First-principles data

We ran HSE12s on tetradymite-type Sb2SeTe2 (R-3m) and found that its calculated band-gap energy is 0.30 eV. When it is measured, the band gap is 0.34 eV (296 K, optical transmission).
When ReW2 (Cmmm) is calculated with r2SCAN, the calculated band-gap energy is 0.00 eV.
When Al6BAs7 (R3m) is calculated with HSE06, the volume per atom is 21.7 Å3/atom.
When calcium nitride (P-3m1) (biaxial ε_∥ = -1.2%, (10-10) plane) is calculated with r2SCAN+D3(BJ)-ATM, the calculated band-gap energy is 2.21 eV. In the lab, unstrained Ca3N2 (α, anti-bixbyite, Ia-3) shows a band gap of 1.55 eV.
We ran PBEsol on BeZn3S4 (I-42m) and found that its minimum optical phonon frequency ω_min at the Γ point (imaginary modes negative) is 99.97 cm⁻¹, its relative permittivity ε_r (electronic contribution, averaged over directions) is 5.920, its isotropically averaged refractive index n(λ → ∞) is 2.433 and its optical birefringence (extraordinary minus ordinary) is -0.009.
When AuRb2Cs2IBr2 (Cmmm) is calculated with PBEsol, the bulk elastic modulus is 11 GPa.
When AlGaBAs3 (Imm2) is calculated with LDA (remark: without LO-TO splitting), the highest-frequency Γ mode without LO–TO splitting is 594 cm⁻¹.
When Zn4PdY (R3m) is calculated with PBEsol, the volume per atom is 16.2 Å3/atom.
We ran r2SCAN on Al3CuNiIr (P4mm) and found that its DOS near E_F (about ±0.4 eV) is 0.243 states/eV per atom and its maximum phonon frequency at Γ (simulation cell) is 413.1 cm⁻¹.
When ordered MgZr0.5Ti0.5 (P4mm) is calculated with PET-OMAD-S (machine-learned potential), the minimum optical phonon frequency ω_min at the Γ point (imaginary modes negative) is 120.7 cm⁻¹.
When ZnN2F2 (C2/m) (at 1 GPa) is calculated with LDA, the calculated smallest valence-to-conduction band gap at the same k-point is 4.920 eV.
We ran r2SCAN+D3(BJ) on laitakarite (Bi4Se2S) (external pressure of 3 GPa) and found that its minimum optical phonon frequency ω_min at the Γ point (imaginary modes negative) is 31.00 cm⁻¹.
We ran r2SCAN on ordered In0.75Al0.25N (R3m) and found that its minimum optical phonon frequency ω_min at the Γ point (imaginary modes negative) is 64.74 cm⁻¹, its isotropic average of the lattice thermal conductivity tensor at 300 K is 49.37 W m⁻¹ K⁻¹, its lattice thermal conductivity κ_⊥ (normal to c) at 300 K is 55.61 W m⁻¹ K⁻¹ and its average κ_L at 300 K (isotopically pure) is 49.72 W m⁻¹ K⁻¹.
When Sc3As2Se (Immm) is calculated with OFR2, the DOS near E_F (about ±0.2 eV) is 0.312 states/eV per atom.
We ran PBEsol on ZrPdSn (P63mc) and found that its volume per atom is 19.6 Å3/atom. Experiment gives ZrPdSn (F-43m) a volume of 21.05 Å³/atom (diffraction).
We ran MS-PBEl on MgLa2SiO6 (I4/m) and found that its E_f is -3.14 eV/atom.
When SnOsNbLi (F-43m) is calculated with PBEsol, the minimum optical phonon frequency ω_min at the Γ point (imaginary modes negative) is 177.5 cm⁻¹, the relative permittivity ε_r (electronic contribution, averaged over directions) is 25.65, the isotropically averaged refractive index n(λ → ∞) is 5.064 and the optical birefringence (extraordinary minus ordinary) is 0.000.
We ran WC on Al3Cu2La (P6/mmm) and found that its DOS near E_F (about ±0.2 eV) is 0.313 states/eV per atom.
We ran PBEsol on Co7Al (Fm-3m) (-0.75% uniaxial strain along [001]) and found that its DOS near E_F (about ±0.2 eV) is 1.320 states/eV per atom, its electron spin polarization in an energy window around E_F is -61.88 %, its largest atomic spin magnetic moment is 1.464 Bohr magnetons, its energy relative to the unstrained structure is 0.270 meV atom⁻¹ and its uniaxial stress σ (positive in tension) is -1.031 GPa.
We ran r2SCAN on ordered Cd2Sn0.5Ge0.5O4 (C2/m) (biaxial ε_∥ = +1.5%, (010) plane) and found that its minimum optical phonon frequency ω_min at the Γ point (imaginary modes negative) is 57.58 cm⁻¹.
We ran LDA on cubic Na3Sb (Fm-3m) and found that its calculated band-gap energy is 0.32 eV. Experiment gives Na3Sb (hexagonal, Na3As type, P63/mmc) a band gap of 1.1 eV (n-type).
We ran HSE12 on AgAlTi2 (P4/mmm) (remark: doubtful: a missing or small moment may come from starting with too little spin, or none) and found that its minimum optical phonon frequency ω_min at the Γ point (imaginary modes negative) is 163.9 cm⁻¹.
When GaAuCaBa (R3m) (at the lattice parameters of BaCaIrGa) is calculated with TM (remark: doubtful), the mean Fermi speed is 3.050 10⁵ m/s.
We ran r2SCAN on Al4ScLuS8 (C2/m) and found that its Debye temperature from elastic constants is 370.1 K.